crystal & symmetry & system & method & remark & result & experimental value \\
\hline
bct Sn & I4/mmm, No. 139 & - & PBEsol & - & volume 26.1 Å³/atom & volume 29.51 Å³/atom (diffraction) \\
CdZnSSe & Pmm2, No. 25 & +0.8% uniaxial strain along [001] & PBE & - & strain energy E$_{s}$ 0.173 meV per atom; uniaxial stress (+ tensile, − compressive) 0.310 GPa & - \\
InSe & P6$_{3}$/mmc, No. 194 & - & PBEsol & - & lattice constant a 3.962 Å; c-axis length 7.208 Å; volumetric mass density 6.569 g/cm^3; nearest-neighbor distance averaged over all atoms 2.912 Å & InSe (phase not stated): density 5.55 g/cm³ \\
löllingite (FeAs$_{2}$) & - & on the lattice of RuAs2 & GW (G0W0 from PBE) & doubtful: the step to a band edge, which was taken from another method's bands, may not hold here & calculated energy gap 0.32 eV & unstrained FeAs2 (marcasite/loellingite type, Pnnm): band gap 0.2 eV (300 to 550 K, thermal gap, from slope Eg/2kT, resistivity vs temperature) \\